Computed values

compound & symmetry & system & functional & result & experiment \\
\hline
PdNiGe2 & P21/m & - & PET-OMat-S (machine-learned potential) & formation energy per atom -0.4 eV per atom & - \\
silver & #166 & -3% uniaxial deformation along [1-100] & DFT-LDA & electronic DOS in a window of about ±0.2 eV centered on the Fermi energy 0.280 states/eV per atom; ⟨v_F⟩ 13.20 10⁵ m/s; applied uniaxial stress (σ > 0 for tension) -3.488 GPa & - \\
Sc2PbZrO6 & #31 & +1.5% uniaxial deformation along [100] & GGA-PBE & directionally averaged hole effective mass (harmonic mean) 2.048 m_0; strain energy E_s 1.204 meV per atom; applied uniaxial stress (σ > 0 for tension) 2.225 GPa & - \\
Ba2ZrTiO6 & Amm2 & +3.38% shear strain between [010] and [100] & HSE & theoretical bandgap energy 4.2 eV & unstrained Ba2ZrTiO6 (alloy, Pm-3m): band gap 3.3 eV (diffuse reflectance) \\